Q: What does PBEsol give for La3O4Br (#123)?
A: The mean atomic volume is 19 Å³/atom.

Task: estimate the HSE06 result for Na2Cs2OAt2 (#139).
Answer: mean atomic volume 38 Å³/atom

Q: What does HSE06 give for AlGaMgSe3Te (#1)?
A: The mean atomic volume is 27 Å³/atom.

Q: What does MACE-MPA-0 (machine-learned potential) give for AlAuHf (#187)?
A: The mean atomic volume is 18 Å³/atom.

Q: What does r²SCAN give for Cu2Ni3 (#166) (P = 8 GPa)?
A: The mean atomic volume is 10 Å³/atom.

Q: What does HISS give for B19 PtTi (#51)?
A: The mean atomic volume is 15 Å³/atom.
In experiments on PtTi (Pm-3m), the volume is 16.26 Å³/atom (diffraction).

Q: What does PBEsol give for In2Al2PAs3 (#12)?
A: The mean atomic volume is 20 Å³/atom.

Task: estimate the HSE06 result for Al5N2P2Sb (#160) (uniaxial [11-20] strain of +0.75%).
Answer: mean atomic volume 17 Å³/atom

Task: estimate the HSEsol result for TiRh2Al (P4/mmm).
Answer: mean atomic volume 14 Å³/atom

Q: What does PET-OMAD-S (machine-learned potential) give for Zn2CdS3 (#156) (under biaxial strain of +2.4% in the (11-20) plane)?
A: The mean atomic volume is 22 Å³/atom.

Q: What does SCAN+rVV10 give for Ta9Sn2Pb (C2/m)?
A: The mean atomic volume is 18 Å³/atom.

Task: estimate the SevenNet-0 (machine-learned potential) result for CuNiRu (#107).
Answer: mean atomic volume 12 Å³/atom

Task: estimate the PBEsol result for Pt2NiV (#123).
Answer: mean atomic volume 13 Å³/atom

Q: What does r²SCAN give for cubic ZnSe (uniaxial [111] strain of -1.5%)?
A: The mean atomic volume is 23 Å³/atom.
When unstrained ZnSe (F-43m) is measured, the volume is 22.76 Å³/atom (diffraction).

Task: estimate the HSE06 result for Ni2SrAs2 (#139) (remark: doubtful: it relaxed to a cell whose proportions differ from the given one's by over 8%).
Answer: mean atomic volume 17 Å³/atom

Task: estimate the r2SCAN+D3(BJ)-ATM result for Cu3Mg2P (#166).
Answer: mean atomic volume 14 Å³/atom